[vdW-DF] tetragonal La3CuN3 [P4/mmm, #123]: enthalpy of formation = -1.34 eV/atom
[MS0] tetragonal Mg3BN3 (magnesium boronitride) [P4/mmm, #123]: cell volume per atom = 10.6 Å^3/atom; vs measured: Mg3BN3 (P63/mmc): volume 12.46 Å³/atom (diffraction)
[DD-r2SCANH] hexagonal NaBeP [P6_3/mmc, #194]: theoretical direct gap Eg,dir = 2.975 eV
[hybrid DFT (HSE06)] triclinic CsRb3H4Se4 [P1, #1], -3% uniaxial deformation along [100], cell otherwise fixed: theoretical band gap = 3.67 eV
[DFT (PBEsol)] hexagonal FeCo4Mn [P6/mmm, #191], uniaxially strained by +1.2% along [0001] (remark: doubtful): cell volume per atom = 10.7 Å^3/atom
[DFT-LDA] CuS [P63mc]: cell volume per atom = 16.5 Å^3/atom; vs measured: CuS (P63/mmc): volume 17.04 Å³/atom (diffraction)
[r2SCAN+rVV10] tetragonal FePt2Ni [P4/mmm, #123], uniaxially strained by -2.25% along [001]: theoretical band gap = 0.00 eV
[hybrid DFT (HSE06)] rhombohedral CaZrSb2 [R3m, #160]: cell volume per atom = 28.5 Å^3/atom
[hybrid DFT (HSE06)] cubic CdMnCr4Se8 [F-43m, #216]: enthalpy of formation = -0.91 eV/atom
[DFT (PBEsol)] orthorhombic Pd3Cu2Ge [Cmmm, #65]: incompressibility = 182 GPa
[r2SCAN+SOC] BaPbC4N4S4 [C2]: enthalpy of formation = -0.28 eV/atom
[DFT (r2SCAN)] rhombohedral In3AlAs3Sb [R3m, #160]: enthalpy of formation = -0.35 eV/atom